First-principles data

orthorhombic KAuSe [No. 63] / DFT-r2SCAN / formation energy -0.8 eV/atom
high-temperature clinoenstatite (MgSiO3) [C2/c] / r²SCAN with the gap of HSE06, with independent particles / film's extinction coefficient k at 365 nm 0.00 / film's refractive index n at 365 nm 1.64
monoclinic Cs2Ti5O11 [No. 12] / r²SCANh / formation energy -3.2 eV/atom
15R-ZnS / HSE06+D3 / volume 19 Å³/atom [experiment: volume 19.85 Å³/atom (15-layer polytype, diffraction)]
hexagonal MoB2 [No. 194] / r²SCAN+rVV10 / bulk modulus 297 GPa [experiment: MoB2 (R-3m): bulk modulus 314 GPa (powder, synchrotron XRD in diamond anvil cell to 24.1 GPa)]
Sn5O6 [P21/c], (90-2) surface / r²SCAN+rVV10 / surface energy 0.7 J/m2
orthorhombic MgB2C2 [No. 58] / r²SCAN+rVV10 / formation energy -0.2 eV/atom
tetragonal Al4SnSb2Te [No. 121] / HSE06+D3 / magnetic moment 0.0 μB/atom
(110) orthorhombic Nb5In surface [No. 65] / DFT-r2SCAN / surface energy 2.2 J/m2
tetragonal LaIrSi3 [No. 107] / Ziman's formula (on r²SCAN's electron-phonon coupling, with PBEsol's spin-orbit correction) / rise of the phonon-limited resistivity with temperature at 300 K in r2SCAN, with any correction for spin-orbit coupling 0.391 % per K
triclinic La10Bi8O27 [No. 1] / DFT-r2SCAN / volume 18 Å³/atom
tetragonal Ag2BeSiSe4 [No. 82] / DFT-r2SCAN / electronic permittivity by r2SCAN 6.84
orthorhombic CaGeO3 perovskite / DFT-r2SCAN / lattice thermal conductivity in its best direction at 300 K by the Boltzmann equation in r2SCAN 9.29 W/(m K)
(011) orthorhombic AlI2Cl5 surface [No. 31] / r²SCAN+rVV10 / surface energy 0.1 J/m2
tetragonal TlSe [No. 140] / HSEsol / calculated band gap 0.5 eV [experiment: band gap 0.74 eV (298 K)]
rhombohedral AlGeTe3 [No. 148] / r²SCAN with spin-orbit coupling / inversion energy by r2SCAN (negative if inverted) 1.33 eV